Calculated properties

BiBr₃Sr₃ (Pm3̄m) was studied in PET-OMAD-S+D3(BJ) (machine-learned potential), where its shear modulus (Hill average) equals 17.74 GPa, its Young's modulus (Hill average) equals 44.48 GPa, its elastic constant C11 equals 79.01 GPa, its elastic constant C12 equals 5.65 GPa, its elastic constant C44 equals 10.40 GPa and its Poisson's ratio (Hill average) equals 0.254.

Al₃CdLa₆Zn₂ (Cmmm) was studied in PET-MAD-S 1.6 (machine-learned potential), where its shear modulus (Hill average) equals 11.33 GPa, its Young's modulus (Hill average) equals 31.40 GPa, its highest zone-centre vibration of the computed cell equals 195.1 cm⁻¹, its energy of mixing from La2AlCd and La2AlZn in the P4/mmm structure equals 7.069 meV/atom, its Poisson's ratio (Hill average) equals 0.385 and its longitudinal speed of sound in a polycrystal equals 3.235 km/s.

Within PET-OMat-S (machine-learned potential), BaZnIn (C2/m) (remark: doubtful: it relaxed to a cell whose proportions differ from the given one's by over 8%) is found to have a shear modulus (Hill average) of 13.25 GPa, a Young's modulus (Hill average) of 33.98 GPa, a Poisson's ratio (Hill average) of 0.283, a longitudinal speed of sound in a polycrystal of 2.763 km/s, a transverse speed of sound in a polycrystal of 1.521 km/s and an elastic Debye temperature of 161.2 K.

Within rVV10, HfS₃SeTi (P3m1) is found to have a shear modulus (Hill average) of 24.67 GPa, a Young's modulus (Hill average) of 61.11 GPa, an elastic constant C11 of 127.5 GPa, an elastic constant C12 of 27.36 GPa, an elastic constant C13 of 11.77 GPa and an elastic constant C33 of 43.82 GPa.

LuO₈ScTa₂ (P2) was studied in LDA, where its shear modulus (Hill average) equals 58.92 GPa, its Young's modulus (Hill average) equals 156.6 GPa, its highest zone-centre vibration of the computed cell equals 827.6 cm⁻¹, its energy of mixing from ScTaO4 and LuTaO4 in the P2/c structure equals 15.98 meV/atom, its Poisson's ratio (Hill average) equals 0.329 and its longitudinal speed of sound in a polycrystal equals 5.210 km/s.

Within PET-MAD-S 1.6 (machine-learned potential), ScAuPb (F-43m) is found to have a shear modulus (Hill average) of 33.03 GPa, a Young's modulus (Hill average) of 87.41 GPa, an elastic constant C11 of 116.3 GPa, an elastic constant C12 of 65.42 GPa, an elastic constant C44 of 39.31 GPa and a Poisson's ratio (Hill average) of 0.323.

HfMo₂Nb (P4/mmm) was studied in PET-OMAD-S (machine-learned potential), where its shear modulus (Hill average) equals 38.21 GPa, its Young's modulus (Hill average) equals 106.4 GPa, its elastic constant C11 equals 250.6 GPa, its elastic constant C12 equals 129.1 GPa, its elastic constant C13 equals 124.5 GPa and its elastic constant C33 equals 232.4 GPa.

Within LDA, Ga₃InP₂Sb₂ (R3m) is found to have a shear modulus (Hill average) of 34.79 GPa, a Young's modulus (Hill average) of 88.12 GPa, an elastic constant C11 of 112.2 GPa, an elastic constant C12 of 37.66 GPa, an elastic constant C13 of 32.81 GPa and an elastic constant C33 of 136.4 GPa.

La4PAsBiSb (P2/m) was studied in MACE-MPA-0 (machine-learned potential), where its shear modulus (Hill average) equals 33.81 GPa, its Young's modulus (Hill average) equals 84.16 GPa, its Poisson's ratio (Hill average) equals 0.245, its longitudinal speed of sound in a polycrystal equals 3.946 km/s, its transverse speed of sound in a polycrystal equals 2.294 km/s and its elastic Debye temperature equals 238.5 K.

Within PET-MAD-S 1.6 (machine-learned potential), As₄Ba₃Be₂Sr (Cm) is found to have a shear modulus (Hill average) of 24.17 GPa, a Young's modulus (Hill average) of 59.98 GPa, a highest zone-centre vibration of the computed cell of 517.4 cm⁻¹, an energy of mixing from Sr2BeAs2 and Ba2BeAs2 in the Cmc21 structure of 6.382 meV/atom, a Poisson's ratio (Hill average) of 0.241 and a longitudinal speed of sound in a polycrystal of 3.929 km/s.

C₄GeSn₅ (I4̄) was studied in PET-MAD-S 1.6 (machine-learned potential), where its shear modulus (Hill average) equals 62.44 GPa, its Young's modulus (Hill average) equals 156.5 GPa, its elastic constant C11 equals 174.4 GPa, its elastic constant C12 equals 63.03 GPa, its elastic constant C13 equals 78.86 GPa and its elastic constant C33 equals 162.4 GPa.

BIn₃P₄ (P4̄m2) was studied in PET-OMAD-S (machine-learned potential), where its shear modulus (Hill average) equals 36.19 GPa, its Young's modulus (Hill average) equals 94.06 GPa, its elastic constant C11 equals 127.6 GPa, its elastic constant C12 equals 39.77 GPa, its elastic constant C13 equals 60.10 GPa and its elastic constant C33 equals 131.7 GPa.

CoHf₄Si (I422) was studied in MACE-MPA-0 (machine-learned potential), where its shear modulus (Hill average) equals 58.93 GPa, its Young's modulus (Hill average) equals 155.6 GPa, its elastic constant C11 equals 218.0 GPa, its elastic constant C12 equals 124.2 GPa, its elastic constant C13 equals 100.5 GPa and its elastic constant C33 equals 211.3 GPa.

As₂Ga₃InSb₂ (Pmm2) was studied in LDA+SOC, where its shear modulus (Hill average) equals 30.90 GPa, its Young's modulus (Hill average) equals 79.00 GPa, its Poisson's ratio (Hill average) equals 0.278, its Vickers hardness (empirical estimate) equals 4.666 GPa, its longitudinal speed of sound in a polycrystal equals 4.203 km/s and its transverse speed of sound in a polycrystal equals 2.329 km/s.

Within PET-MAD-S 1.6 (machine-learned potential), GeSSeSn (R3̄m) is found to have a shear modulus (Hill average) of 32.13 GPa, a Young's modulus (Hill average) of 80.90 GPa, an elastic constant C11 of 95.80 GPa, an elastic constant C12 of 28.83 GPa, an elastic constant C13 of 43.22 GPa and an elastic constant C33 of 81.09 GPa.

Within PET-OMat-S (machine-learned potential), SeTe₅Zn₆ (P3m1) is found to have a shear modulus (Hill average) of 21.36 GPa, a Young's modulus (Hill average) of 55.19 GPa, an elastic constant C11 of 75.40 GPa, an elastic constant C12 of 34.69 GPa, an elastic constant C13 of 22.58 GPa and an elastic constant C33 of 87.45 GPa.

AgPtTi (I4mm) was studied in PET-OMat-S (machine-learned potential), where its shear modulus (Hill average) equals 54.21 GPa, its Young's modulus (Hill average) equals 144.0 GPa, its elastic constant C11 equals 188.9 GPa, its elastic constant C12 equals 156.2 GPa, its elastic constant C13 equals 94.08 GPa and its elastic constant C33 equals 198.5 GPa.

Sn8SSe6Te (Cmmm) was studied in PET-OMAD-S (machine-learned potential), where its shear modulus (Hill average) equals 22.49 GPa, its Young's modulus (Hill average) equals 59.01 GPa, its Poisson's ratio (Hill average) equals 0.312, its longitudinal speed of sound in a polycrystal equals 3.644 km/s, its transverse speed of sound in a polycrystal equals 1.905 km/s and its elastic Debye temperature equals 212.8 K.

Within SevenNet-l3i5 (machine-learned potential), Ir₂TaTi (Pm) (remark: doubtful) is found to have a shear modulus (Hill average) of 35.13 GPa, a Young's modulus (Hill average) of 99.88 GPa, a Poisson's ratio (Hill average) of 0.422, a longitudinal speed of sound in a polycrystal of 4.009 km/s, a transverse speed of sound in a polycrystal of 1.475 km/s and an elastic Debye temperature of 198.8 K.

Within rVV10, Ge2S3 (R-3) is found to have a shear modulus (Hill average) of 19.34 GPa, a Young's modulus (Hill average) of 49.91 GPa, an elastic constant C11 of 94.94 GPa, an elastic constant C12 of 48.70 GPa and an elastic constant C13 of 26.87 GPa. In the lab, Ge2S3 (amorphous) shows a shear modulus of 10.46 GPa (glass, listed for glass transition range).

Ag₂Bi₂Na₃Rb (Pm) was studied in PBEsol, where its shear modulus (Hill average) equals 9.25 GPa, its Young's modulus (Hill average) equals 24.22 GPa, its Poisson's ratio (Hill average) equals 0.310, its longitudinal speed of sound in a polycrystal equals 2.479 km/s and its transverse speed of sound in a polycrystal equals 1.302 km/s.

Within r2SCAN, HfSiO4 (I41/amd) is found to have a shear modulus (Hill average) of 117.8 GPa, a Young's modulus (Hill average) of 304.2 GPa, an elastic constant C11 of 460.8 GPa, an elastic constant C12 of 74.09 GPa, an elastic constant C13 of 158.6 GPa and an elastic constant C33 of 506.5 GPa. Measurements on HfSiO4 (I41/amd) find a Young's modulus of 297 GPa (powder, nanoindentation).

F₆PbSr (Fm3̄m) was studied in SevenNet-0 (machine-learned potential), where its shear modulus (Hill average) equals 16.35 GPa, its Young's modulus (Hill average) equals 42.67 GPa, its elastic constant C11 equals 90.22 GPa, its elastic constant C12 equals 9.46 GPa, its elastic constant C44 equals 7.99 GPa and its Poisson's ratio (Hill average) equals 0.304.

Within PET-OMat-S (machine-learned potential), Au2In5Sn3 (P1) is found to have a shear modulus (Hill average) of 10.00 GPa, a Young's modulus (Hill average) of 27.95 GPa, a highest zone-centre vibration of the computed cell of 131.1 cm⁻¹, an energy of mixing from AuSn4 and AuIn4 in the Ccce structure of -4.851 meV/atom, a Poisson's ratio (Hill average) of 0.398 and a longitudinal speed of sound in a polycrystal of 2.635 km/s.

K2NiF4-type Ca₂O₄Si was studied in PBEsol, where its shear modulus (Hill average) equals 107.4 GPa, its Young's modulus (Hill average) equals 265.3 GPa, its elastic constant C11 equals 284.0 GPa, its elastic constant C12 equals 92.00 GPa and its elastic constant C13 equals 110.0 GPa. In the lab, Ca2O4Si (phase not stated) shows a Young's modulus of 140 GPa.

ZrV2CuN (P4/mmm) was studied in PET-OMAD-S (machine-learned potential), where its shear modulus (Hill average) equals 68.64 GPa, its Young's modulus (Hill average) equals 183.5 GPa, its elastic constant C11 equals 348.2 GPa, its elastic constant C12 equals 161.5 GPa, its elastic constant C13 equals 74.14 GPa and its elastic constant C33 equals 375.2 GPa.

Within PBEsol, chalcopyrite CuGaSe₂ (I4̄2d) (at p = 0.5 GPa) is found to have a shear modulus (Hill average) of 30.68 GPa, a Young's modulus (Hill average) of 80.74 GPa, an elastic constant C11 of 98.69 GPa, an elastic constant C12 of 60.36 GPa and an elastic constant C13 of 60.24 GPa.

Within PBEsol, LiCa2AgCl6 (R3) is found to have a shear modulus (Hill average) of 10.03 GPa, a Young's modulus (Hill average) of 27.39 GPa, an elastic constant C11 of 47.21 GPa, an elastic constant C12 of 28.02 GPa and an elastic constant C13 of 27.26 GPa.

Within BEEF-vdW, AuKRbSb (P2₁/m) is found to have a shear modulus (Hill average) of 6.88 GPa, a Young's modulus (Hill average) of 17.97 GPa, a Poisson's ratio (Hill average) of 0.305, a longitudinal speed of sound in a polycrystal of 2.263 km/s and a transverse speed of sound in a polycrystal of 1.198 km/s.

Within PET-MAD-S 1.6 (machine-learned potential), As₂In₆S₃Se (C2) is found to have a shear modulus (Hill average) of 29.61 GPa, a Young's modulus (Hill average) of 75.49 GPa, a highest zone-centre vibration of the computed cell of 197.6 cm⁻¹, a Poisson's ratio (Hill average) of 0.275, a longitudinal speed of sound in a polycrystal of 3.957 km/s and a transverse speed of sound in a polycrystal of 2.205 km/s.

Mo₅Zr (P4/mmm) was studied in PET-OMat-S (machine-learned potential), where its shear modulus (Hill average) equals 82.88 GPa, its Young's modulus (Hill average) equals 219.3 GPa, its elastic constant C11 equals 365.6 GPa, its elastic constant C12 equals 142.0 GPa, its elastic constant C13 equals 134.0 GPa and its elastic constant C33 equals 315.5 GPa.

Ga₅P₄Sb (Imm2) was studied in PET-MAD-S 1.6 (machine-learned potential), where its shear modulus (Hill average) equals 44.89 GPa, its Young's modulus (Hill average) equals 111.2 GPa, its Poisson's ratio (Hill average) equals 0.239, its Vickers hardness (empirical estimate) equals 6.778 GPa, its longitudinal speed of sound in a polycrystal equals 5.366 km/s and its transverse speed of sound in a polycrystal equals 3.142 km/s.